Compound, Space group, Case, Method, Result, observed
KLiTe₂Zn, "Cm, monoclinic", -, DFT-r2SCAN, length of lattice vector a 7.832 Å; lattice parameter b 4.529 Å; lattice parameter c 8.302 Å; ρ 4.135 g/cm^3; mean nearest-neighbour distance 2.833 Å; average nearest-neighbor distance around Zn (CN = 4) 2.744 Å, -
InS, "R3̄m, rhombohedral", -, TASK, calculated min. direct gap 1.907 eV, "InS (β, orthorhombic): smallest direct gap = 2.58 eV"
Ag₄Au, "I4/m, tetragonal", -, PET-OMat-S (machine-learned potential), K_0 96 GPa, -
GaMoO₄, "Cmmm, orthorhombic", -, DFT-HSE06, calculated VBM–CBM gap 0.00 eV, -
GePt₃Si₂Zr₃, "Imm2, orthorhombic", -, TASK, calculated VBM–CBM gap 1.61 eV, -
AuCd-type NbPt, -, -, DFT-HSE06, wavenumber of the lowest-lying optical phonon at the Brillouin zone centre (negative if imaginary) 80.60 1/cm, -
Al₅As₃N₂, "I4̄m2, tetragonal", cell parameters taken from Ga₅N₂As₃, DFT-r2SCAN, mean nearest-neighbour distance 2.223 Å; d_avg (Al site to first-shell neighbours) 2.227 Å, -
Cd3Hg3Se2Te4, Cm, -, PET-MAD-S 1.6 (machine-learned potential), cell volume per atom 33.3 Å^3/atom, -
Au₃CuMn₂, "P4/mmm, tetragonal", -, DFT-PBEsol, ρ 14.14 g/cm^3; mean nearest-neighbour distance 2.714 Å; length of lattice vector a 2.862 Å; lattice parameter c 10.96 Å; mean Au-site bond distance (CN = 12) 2.772 Å, -
SbTe₂, "C2/m, monoclinic", cell parameters taken from AsTe₂, DFT-r2SCAN, N(E) within ~0.2 eV of E_F 0.431 states/eV per atom, -
PtTe, R-3m, +2.4% uniaxial strain along [1-100], r2SCAN+D3(BJ), length of lattice vector a 4.017 Å; lattice parameter c 20.02 Å; ρ 11.70 g/cm^3; mean nearest-neighbour distance 2.603 Å; minimum first-shell distance around Pt 2.603 Å; distance from platinum to the furthest atom in its first coordination sphere 2.736 Å, "unstrained PtTe (R-3m): a = 3.953, c = 19.794 Å (single crystal, 200 K, single-crystal X-ray diffraction)"
Cl₆CsGeK, "F4̄3m, cubic", -, MACE-MPA-0 (machine-learned potential), θ_D from the mean sound velocity 150.2 K, -
Cl₂O₂Pb₂Zn, "C2/m, monoclinic", -, vdW-DF3-opt2, calculated VBM–CBM gap 2.46 eV, -
IrTa₂W, "Fm3̄m, cubic", -, DFT-PBEsol, electrical resistivity at 300 K 26.6 micro-ohm cm, -
Bi₂SSeTe₂, "P1̄, triclinic", -, DFT-PBEsol, E_f -0.23 eV/atom, -
BaZn2P2, I4/mmm, -, DFT-PBEsol, E_f -0.70 eV/atom, -